Simulation summary

trigonal SrGeTeO6 (space group P312) (compare: elements) was studied in RPBE, where its RPBE equilibrium volume equals 14.45 Å^3/atom and its RPBE enthalpy of formation ΔHf at 0 K equals -1.617 eV/atom. In experiments on it, the volume is 13.34 Å³/atom (diffraction). monoclinic Al2Ge2O7 (space group C2/c) (compare: mixture) was studied in RPBE, where its RPBE equilibrium volume equals 12.27 Å^3/atom and its RPBE enthalpy of formation ΔHf at 0 K equals -2.073 eV/atom. In the lab, Al2Ge2O7 (C2/c) shows a volume of 11.39 Å³/atom (diffraction). Within RPBE, tetragonal ordered Mg0.25Zn0.75Te (space group I-42m) (compare: mixture) is found to have a RPBE equilibrium volume of 31.96 Å^3/atom and a RPBE enthalpy of formation ΔHf at 0 K of -0.586 eV/atom. orthorhombic Gd4Au2O9 (space group Pbcn) (compare: elements) was studied in RPBE, where its RPBE equilibrium volume equals 14.56 Å^3/atom, its RPBE enthalpy of formation ΔHf at 0 K equals -2.231 eV/atom and its largest atomic magnetic moment calculated with the RPBE functional equals 6.81 Bohr magnetons. In experiments on it, the volume is 14.50 Å³/atom (diffraction). Within RPBE, chalcopyrite MgGeAs2 (compare: mixture) is found to have a RPBE equilibrium volume of 26.26 Å^3/atom and a RPBE enthalpy of formation ΔHf at 0 K of -0.248 eV/atom. Within RPBE, tetragonal Cr3GaN (space group P-4m2) (compare: elements) is found to have a RPBE equilibrium volume of 12.24 Å^3/atom, a RPBE enthalpy of formation ΔHf at 0 K of -0.182 eV/atom and a largest atomic magnetic moment calculated with the RPBE functional of 1.81 Bohr magnetons. Within RPBE, tetragonal Mg4Ni (space group I4/m) (compare: mixture) is found to have a RPBE equilibrium volume of 19.70 Å^3/atom and a RPBE enthalpy of formation ΔHf at 0 K of -0.073 eV/atom. Within RPBE, Sc2O (space group I41/amd) (compare: mixture) is found to have a RPBE equilibrium volume of 16.17 Å^3/atom and a RPBE enthalpy of formation ΔHf at 0 K of -1.835 eV/atom. Within RPBE, orthorhombic MnFe2Ge3 (space group Cmmm) (compare: mixture) is found to have a RPBE equilibrium volume of 15.06 Å^3/atom, a RPBE enthalpy of formation ΔHf at 0 K of -0.118 eV/atom and a largest atomic magnetic moment calculated with the RPBE functional of 1.98 Bohr magnetons. Ca3Al3N5 (space group P-1) (compare: mixture) was studied in RPBE, where its RPBE equilibrium volume equals 13.85 Å^3/atom and its RPBE enthalpy of formation ΔHf at 0 K equals -1.007 eV/atom. orthorhombic KLiSO4 (space group Pna21) (compare: mixture) was studied in RPBE, where its RPBE equilibrium volume equals 15.93 Å^3/atom and its RPBE enthalpy of formation ΔHf at 0 K equals -1.759 eV/atom. In the lab, KLiSO4 (P63) shows a volume of 14.12 Å³/atom (diffraction). tetragonal Ca3YZn4 (space group P4/mmm) (compare: mixture) was studied in RPBE, where its RPBE equilibrium volume equals 25.59 Å^3/atom and its RPBE enthalpy of formation ΔHf at 0 K equals -0.268 eV/atom. Co3Al2Si (space group P4/mmm) (compare: elements) was studied in RPBE, where its RPBE equilibrium volume equals 11.58 Å^3/atom, its RPBE enthalpy of formation ΔHf at 0 K equals -0.535 eV/atom and its largest atomic magnetic moment calculated with the RPBE functional equals 0.57 Bohr magnetons. Ti6N5 (space group C2/m) (compare: elements) was studied in RPBE, where its RPBE equilibrium volume equals 10.64 Å^3/atom and its RPBE enthalpy of formation ΔHf at 0 K equals -1.482 eV/atom. Within RPBE, tetragonal Zr2CuSb3 (space group P-4m2) (compare: mixture) is found to have a RPBE equilibrium volume of 22.84 Å^3/atom and a RPBE enthalpy of formation ΔHf at 0 K of -0.448 eV/atom. Measurements on it find a volume of 22.51 Å³/atom (diffraction). Within RPBE, cubic Sc3SnB (space group Pm-3m) (compare: elements) is found to have a RPBE equilibrium volume of 20.72 Å^3/atom and a RPBE enthalpy of formation ΔHf at 0 K of -0.595 eV/atom. When Sc3SnB (Pm-3m) is measured, the volume is 19.10 Å³/atom (diffraction). tetragonal RhCu2Ga7 (space group P4/mnc) (compare: mixture) was studied in RPBE, where its RPBE equilibrium volume equals 16.50 Å^3/atom and its RPBE enthalpy of formation ΔHf at 0 K equals -0.207 eV/atom.